cubic In3BN4 (P-43m, #215), at 9 GPa
functional: HSE06
calculated Eg: 1.0 eV

trigonal Nb2HfSi2C5 (P3m1, #156)
functional: HSE06
remark: without LO-TO splitting
top zone-centre optical mode: 797 cm^-1

rhombohedral Be2HgCd2Se5 (R3m, #160)
functional: r2SCAN
wavenumber of the lowest-lying optical phonon at the Brillouin zone centre (negative if imaginary): 20.29 cm^-1

α-Ga2O3 (R-3c)
functional: PET-OMAD-S (machine-learned potential)
V/N: 10 A^3/atom
measured: Ga2O3 (C2/m): volume 10.44 Å³/atom (273 K, diffraction)

rhombohedral RhRbTe2 (R-3m, #166)
functional: HSE06
V/N: 29 A^3/atom

Ti3WAl4 (C2/m)
functional: PET-OMAD-S (machine-learned potential)
G_VRH: 62.21 GPa
Hill Young's modulus EH: 161.2 GPa
νH: 0.295
longitudinal wave speed cL in a polycrystal: 6.047 km/s
speed of sound (shear waves, polycrystal): 3.259 km/s
ΘD (elastic): 435.1 K

hexagonal SnAu4Y (P6/mmm, #191)
functional: PBEsol
DOS within ~0.2 eV of EF: 0.439 states/eV per atom
G_VRH: 16.31 GPa
Hill Young's modulus EH: 46.61 GPa
c11: 162.3 GPa
c12: 136.5 GPa
c13: 75.06 GPa

LaYCo (Immm), at 6 GPa
functional: HSE06
remark: doubtful: the average over energy may be far from the value at the Fermi level itself, and can even change the other way
DOS within ~0.2 eV of EF: 0.627 states/eV per atom